{"compound": "Cu3KS2", "space_group": "C2/m, No. 12", "method": "HSE06+D3", "cell volume per atom [A^3/atom]": 16.8, "measured": "volume 18.23 Å³/atom (diffraction)"}
{"compound": "Bi3CsSe5", "space_group": "Pnma, No. 62", "system": "using the r2SCAN-rVV10 relaxed structure", "method": "r²SCAN0", "calculated band-gap energy [eV]": 2.23}
{"compound": "cerium(III) phosphate (CePO4)", "space_group": "P21/c, No. 14", "method": "PBE+D3", "formation enthalpy [eV per atom]": -2.96, "measured": "formation enthalpy -1939 kJ/mol, or -3.349 eV/atom (monoclinic)"}
{"compound": "cotunnite-type lead(II) bromide", "method": "HSEsol", "calculated minimum vertical gap between the valence and conduction bands [eV]": 4.09, "measured": "optical gap 3.97 eV (8 K, polarized reflectance)"}
{"compound": "W5B21", "space_group": "P63/m, No. 176", "method": "AM05", "formation enthalpy [eV per atom]": -0.26}
{"compound": "Hf3Si2", "space_group": "P4/mbm", "method": "r²SCAN0", "cell volume per atom [A^3/atom]": 17.9}
{"compound": "half-Heusler SnIrMn", "method": "revPBE", "cell volume per atom [A^3/atom]": 19.7, "measured": "volume 19.69 Å³/atom (diffraction)"}
{"compound": "C40 chromium disilicide", "method": "r2SCAN", "cell volume per atom [A^3/atom]": 11.6, "measured": "volume 12.02 Å³/atom (diffraction)"}
{"compound": "zincospiroffite (Zn2Te3O8)", "method": "r²SCAN+D3", "static dielectric constant ε0": 16.8, "measured": "static permittivity 16.2 (ceramic, at 4.9 GHz)"}
{"compound": "Heusler SnVFe2", "method": "vdW-DF-cx", "formation enthalpy [eV per atom]": -0.08}
{"compound": "cobalt(II) titanate (CoTiO3)", "space_group": "R-3, No. 148", "method": "r²SCAN+D3", "remark": "with HSE06's ε∞", "highest zone-centre mode frequency (LO/TO splitting included) [1/cm]": 782}
{"compound": "Ag2KPS4", "space_group": "I-42m, No. 121", "method": "r²SCAN0", "calculated band-gap energy [eV]": 3.30, "measured": "optical gap 2.92 eV (at an unstated temperature, from a Tauc plot)"}
{"compound": "Na2ZnGe2S6", "space_group": "Cc", "method": "revTPSS", "a-axis length [Å]": 7.387, "length of lattice vector b [Å]": 12.432, "c lattice constant [Å]": 11.551, "unit-cell angle β [deg]": 101.16}
{"compound": "Tl2Te3", "space_group": "Cc", "method": "BEEF-vdW", "a-axis length [Å]": 12.355, "length of lattice vector b [Å]": 6.972, "c lattice constant [Å]": 10.627, "unit-cell angle β [deg]": 121.67}
{"compound": "ceria (CeO2)", "space_group": "Fm-3m", "system": "on the r2SCAN structure", "method": "AFQMC, under hydrostatic pressure", "remark": "in a supercell of 6 atoms, carried to the infinite crystal by the RPA", "bulk modulus B [GPa]": 227, "measured": "bulk modulus 202 GPa (cubic fluorite, high-pressure powder XRD)"}
{"compound": "Th2Cu3K3S7", "space_group": "Cmcm, No. 63", "method": "revPBE", "formation enthalpy [eV per atom]": -1.29}